DFT results

When ZrHf3O8 [P1] is calculated with GGA-PBEsol, the bulk modulus K is 218 GPa. We ran PET-OMAD-S (machine-learned potential) on V5Ru [Cmmm] (-0.75% biaxial strain in the (100) plane) and found that its volume per atom is 12.8 Å3/atom. Experimentally, unstrained AuAg3Se2 (I4132) has a volume of 20.62 Å³/atom (diffraction). When AuAg3Se2 [R32] (uniaxial strain ∥ [11-20]: +1%) is calculated with HSE, the volume per atom is 22.7 Å3/atom. Measurements on Ca2NH (Fd-3m) find a volume of 16.28 Å³/atom (293 K, diffraction). When dicalcium nitride hydride (Ca2NH) [P-3m1] is calculated with r²SCAN+D3(BJ), the volume per atom is 16.0 Å3/atom.